First-principles data

Compound, Symmetry, Case, lab value, Theory, Result
rhombohedral CsScSe5Zn3, R3m, -, -, DFT-r2SCAN, formation energy -1.23 eV per atom
hexagonal AgRbS, P63/mmc, -, -, r²SCAN+rVV10, calculated least direct gap 0.79 eV
monoclinic MnPS4, P21/m, -, -, r²SCAN+rVV10, net magnetic moment 0.67 μB per atom
orthorhombic Ba4Cu2InO10V, Fmm2, -, -, DFT-r2SCAN, bulk modulus 99 GPa
LaHF2, Fm-3m, no spin, -, DFT-PBE, volume 12.5 Å³ per atom
tetragonal Cl2·H2O, I-4, -, -, r²SCAN+D4, net magnetic moment 0.00 μB per atom
Al3PSe3, Pm, -, -, DD-RSH-CAM with spin-orbit coupling, calculated excess of the least direct gap over the band gap by DD-RSH-CAM 0.08 eV
hematite (Fe2O3), -, -, "highest zone-centre phonon 614 cm⁻¹ (corundum-type alpha, powder, Raman)", "PET-OMat, harmonic (on a structure that the potential relaxed and DFT didn't)", "lowest optical phonon at Γ (negative if imaginary) by a learned potential 166 cm⁻¹; highest phonon at Γ without the LO shift by a learned potential 634 cm⁻¹; lowest phonon among the waves that double the cell (negative if imaginary) by a learned potential 124 cm⁻¹; most imaginary phonon (negative, or 0 if there is none) by a learned potential 0 cm⁻¹; top of the phonon spectrum by a learned potential 675 cm⁻¹; mean phonon frequency by a learned potential 345 cm⁻¹"
Ba2GaNbO6, Fm-3m, -, -, harmonic phonons in HSE06 (as a correction to r²SCAN's), "lowest optical phonon at Γ (negative if imaginary) by HSE06 129 cm⁻¹; highest phonon at Γ without the LO shift by HSE06 789 cm⁻¹; lowest phonon among the waves that double the cell (negative if imaginary) by HSE06 91 cm⁻¹; most imaginary phonon (negative, or 0 if there is none) by HSE06 0 cm⁻¹; top of the phonon spectrum by HSE06 789 cm⁻¹; mean phonon frequency by HSE06 310 cm⁻¹"
orthorhombic As4GaK2Zn3, C222, -, -, DFT-r2SCAN, net magnetic moment 0.00 μB per atom
double perovskite AlH6LiNa2, -, -, -, DFT-r2SCAN, volume 9.7 Å³ per atom
monoclinic CuFHO, Cc, -, CuFHO (P21/c): volume 9.87 Å³/atom (diffraction), r²SCAN+rVV10, volume 9.8 Å³ per atom
tetragonal Ga4Li2Ni, P4/mmm, -, -, DFT-r2SCAN, volume 15.2 Å³ per atom
CuAu-type CuInS2, -, -, -, derived from the RPA on formation and cohesion (on PBEsol's orbitals), formation energy per S atom by the RPA -1.21 eV
rhombohedral F6MnZn, R-3, bands: r2scan, -, constrained RPA (on r²SCAN's bands without spin), repulsion U in the frontier d bands by constrained RPA 5.1 eV; Hund's coupling J in the frontier d bands by constrained RPA 0.47 eV; ratio U/W of the frontier d bands by constrained RPA 15.42; ratio of the cost of moving an electron between two ions to its orbitals' spread by hopping 22.49
orthorhombic Cl5PbY, Pna21, -, -, r²SCAN+rVV10, net magnetic moment 0.00 μB per atom
monoclinic Ga7I5Te8, Pm, -, -, DFT-r2SCAN, formation energy -0.46 eV per atom
RhSb3, Im-3, -, volume 24.59 Å³/atom (diffraction), DFT-r2SCAN, volume 25.2 Å³ per atom
AgF3, C2/c, -, -, DFT-HSE06, volume 15.8 Å³ per atom
rhombohedral O6RhSr3Zn, R-3c, -, -, DFT-r2SCAN, formation energy -2.27 eV per atom
CaHg(SeO3)2, P21/c, -, -, DFT-r2SCAN, net magnetic moment 0.00 μB per atom
tetragonal AgMo2O6, P4/mmm, -, -, DFT-r2SCAN, net magnetic moment 0.00 μB per atom
EuZnSi, P63/mmc, -, -, DFT-r2SCAN, density 6.18 g/cm³; energy above competing phases -53 meV/atom; cohesive energy 3.35 eV/atom; states at Fermi level 0.65 per eV per atom
orthorhombic Ca3S4Sn, Pmn21, -, -, DFT-r2SCAN, volume 23.8 Å³ per atom